Computed values

* AgCl₄K₃ (Cmmm): WC average electron effective mass 0.44 mₑ
* AlB2-type B₂Zr, applied [0001]–[11̄00] shear of +4.5%: HISS lowest optical-branch frequency at the BZ center (negative for an imaginary mode) 441.5 1/cm
* NiTa₂V₃ (R3̄m): PET-OMat-S (machine-learned potential) bulk modulus B 186 GPa
* Ba₂O₆ScTi (Fm3̄m): DFT-r2SCAN bulk modulus B 152 GPa
* Cl₂FRb (P4/mmm), -0.5% [100] uniaxial strain: DFT-PBEsol (remark: without LO-TO splitting) highest phonon wavenumber at q = 0 (without LO–TO splitting) 443 1/cm
* BaCu2P2 (P4/nmm): DFT-PBEsol mass density 6.217 g cm⁻³, average nearest-neighbor distance ⟨dNN⟩ 2.576 Å, lattice parameter a 4.232 Å, lattice parameter c 9.735 Å, average P-site bond length (first coordination sphere) 2.430 Å
* O₈Sn₃Ti (C222): LAK (remark: doubtful: it includes the strain energy of another functional's geometry) ΔE_mix vs. I41/amd TiO₂ and I41/amd SnO₂ 13.04 meV atom⁻¹
* CsSe₃Sn (P1̄): DFT-PBEsol volume per atom 34.7 A^3/atom
* N₄Sc₂Ti₃ (P3̄m1), fixed Sc₂Hf₃N₄ cell: HSEsol+SOC (remark: doubtful) mean density of states in a window of roughly ±0.2 eV centred on EF 0.335 states/eV per atom
* Ba₂Ir₂Zn (Immm): DFT-PBEsol (remark: without LO-TO splitting) highest phonon wavenumber at q = 0 (without LO–TO splitting) 194 1/cm
* MoSi2-type PdTi₂ (I4/mmm): PET-OMat-S (machine-learned potential) E_f -0.46 eV atom⁻¹
* Ag₄Ba₃Se₆Sr (Cm), -1% isotropic strain within the (100) plane: B3PW91 calculated direct band gap 2.320 eV
* AgPtY₂ (Amm2): HSEsol polycrystalline shear wave velocity 1.807 km/s, θD from elastic constants 213.9 K
* Al₃As₃Ga₂NP (Cm): DFT-HSE06 directionally averaged hole effective mass (harmonic mean) 0.394 mₑ, ΔE_mix vs. Cm Ga₅NPAs₃ and Cm Al₅NPAs₃ 41.85 meV atom⁻¹
* Ti3VC2 (R-3m): DFT-PBEsol E_f -0.65 eV atom⁻¹
* β-cristobalite O₂Si (I4̄2d), +4.5% isotropic strain within the (100) plane: DD-RSH-CAM calculated direct band gap 10.69 eV; vs expt.: unstrained O2Si (P42/mnm): optical gap 8.75 eV (single crystal, 290 K, optical absorption threshold)
* Mg₂O₄Pd (Cmmm): DFT-r2SCAN lowest optical-branch frequency at the BZ center (negative for an imaginary mode) 169.3 1/cm, mean high-frequency relative permittivity 4.628, mean long-wavelength refractive index 2.151
* C₃HfMoV (P3̄m1): PET-OMAD-S (machine-learned potential) (remark: without LO-TO splitting) highest phonon wavenumber at q = 0 (without LO–TO splitting) 700 1/cm
* Ag₂CaLa (Fm3̄m): HISS mean density of states in a window of roughly ±0.2 eV centred on EF 0.740 states/eV per atom, Fermi-surface average of vF 5.206 10⁵ m/s
* GeSSn₂Te₂ (P3m1), at 4 GPa: DFT-PBEsol lowest optical-branch frequency at the BZ center (negative for an imaginary mode) 58.37 1/cm
* Ga₂Te₅ (I4/m), -2.4% [001] uniaxial strain: PET-OMAD-S (machine-learned potential) volume per atom 29.4 A^3/atom
* AlInSc₂ (Fm3̄m): DFT-PBEsol lowest optical-branch frequency at the BZ center (negative for an imaginary mode) 173.8 1/cm
* ilmenite-type CaO₃Sn, -3% [112̄0] uniaxial strain: DFT-HSE06 (remark: without LO-TO splitting) highest phonon wavenumber at q = 0 (without LO–TO splitting) 642 1/cm
* Al₂CaCu₄ (I4/mmm): DFT (LDA) E_f -0.26 eV atom⁻¹
* delafossite CuO₂Sc (R3̄m), -1.2% [0001] uniaxial strain: DFT-HSE06 calculated direct band gap 3.686 eV; vs expt.: unstrained CuO2Sc (3-layer polytype, R-3m): optical gap 3.88 eV (powder, UV-vis absorption spectra)
* B3 BeTe: DFT-r2SCAN lattice parameter a 5.657 Å, mass density 5.012 g cm⁻³, average nearest-neighbor distance ⟨dNN⟩ 2.450 Å, min. NN distance for Be 2.450 Å; vs expt.: a = 5.59 Å (zincblende), density 5.09 g/cm³ (zincblende, calculated (X-ray) density)
* La₄O (Pm3̄m), -0.8% isotropic strain within the (110) plane: HISS calculated energy gap 0.00 eV
* Al₃AsP₂ (Imm2), +0.8% isotropic strain within the (001) plane: DFT-r2SCAN (remark: without LO-TO splitting) highest phonon wavenumber at q = 0 (without LO–TO splitting) 433 1/cm
* GaMg (R3̄m): DFT-PBEsol basal-plane ρλ 7.345 10⁻¹⁶ Ω m², c-axis resistivity–mean free path product 8.331 10⁻¹⁶ Ω m²
* tungstenite (S₂W) (P6₃/mmc): rev-vdW-DF2 volume per atom 18.0 A^3/atom; vs expt.: volume 17.68 Å³/atom (diffraction)
* GaAlAsSb (R3m), -2% biaxial strain in the (0001) plane: N12-SX calculated energy gap 0.34 eV
* Cu₂HgSe₃SnTe (Cm): DFT-r2SCAN volume per atom 26.0 A^3/atom